Computed values

When the neutral Li interstitial (Li_i) in Ga3AlN2As2 (space group Pm) (32-atom cell) is calculated with r2SCAN+D3(BJ)-ATM, the density of states N(E) averaged over approximately E_F ± 0.4 eV is 0.098 states/eV per atom.

We ran HSE06 on MgZr4Cu (space group P4/mmm) and found that its density of states N(E) averaged over approximately E_F ± 0.4 eV is 0.631 states/eV per atom.

When the Sc2HfIr2 (11-20) surface (space group P-3m1) (8.9 Å film) is calculated with r²SCAN, the average nearest-neighbour interatomic distance is 2.641 Å, the z_max − z_min of the slab's atomic positions is 6.765 Å and the min. internuclear distance is 2.601 Å.

We ran r2SCAN+D3(BJ)-ATM on the Cs2VF4 (1 0 0) surface (space group I4/mmm) (10.6 Å film) (remark: not the ground state) and found that its magnetic moment is 0.43 μB/atom.

When Ru substituting for Al in V3Al (space group Pm-3n) (1 in 8) is calculated with r²SCAN, the cell length a is 4.776 Å, the average of the 12 shortest interatomic distances from the doping site is 2.655 Å and the per-atom volume change ΔV/V_0 is -0.675 %.

When YZn3 (space group Pnma) is calculated with LDA (remark: doubtful: it includes the strain energy of another functional's geometry), the enthalpy of formation is -0.40 eV per atom. In the lab, YZn3 (Pnma) shows a formation enthalpy of -158.2 kJ/mol, or -0.4099 eV/atom (powder, 298 K, zinc vapour pressure by dew point).

We ran HSE06 on Zr2AuAl2 (space group C2/m) and found that its bulk modulus K is 127 GPa.

When the L12 Pd3Cu (3 1 1) surface (11.5 Å film) is calculated with HSE06, the calculated band-gap energy is 0.00 eV.

We ran HSE06 on the Hf2PtAu (0 0 1) surface (space group P2_1/m) (12.6 Å film) and found that its density of states N(E) averaged over approximately E_F ± 0.2 eV is 0.373 states/eV per atom.

We ran PBEsol+D3(BJ) on the CuGe2As3 (0 1 0) surface (space group Cc) (5.9 Å film) and found that its calculated band-gap energy is 0.00 eV.

When CaMgAl (space group P-62m) is calculated with PBEsol (remark: doubtful), the density of states N(E) averaged over approximately E_F ± 0.2 eV is 0.572 states/eV per atom.

We ran HSE06 on the CaY2Cu6 (10-10) surface (space group P6/mmm) (18.8 Å film) and found that its calculated band-gap energy is 0.00 eV.

We ran r²SCAN on O incorporated on the S sublattice (O_S) (site 1 of 2) in Zr4S2Se5Te (space group P3m1) (1 in 6) (remark: doubtful) and found that its density of states N(E) averaged over approximately E_F ± 0.4 eV is 0.167 states/eV per atom.

When a (11-20) slab of ScCuO2 (about 10 Å thick) is calculated with HSEsol, the calculated minimum direct band gap is 3.644 eV.

We ran HSE06 on MgMn2Cl6 (space group C2/m) (remark: not the ground state) and found that its calculated largest eigenvalue gap in the neighborhood of the Fermi level is 4.655 eV, its calculated HOMO-LUMO energy gap ΔE_HL is 4.655 eV and its largest single-site spin moment (m_max) is 4.612 μ_B.

We ran MS0 on O incorporated on the N sublattice (O_N) (site 1 of 4) in Zr3Ti5N8 (space group R-3m) (12.5% O) and found that its density of states N(E) averaged over approximately E_F ± 0.4 eV is 0.393 states/eV per atom.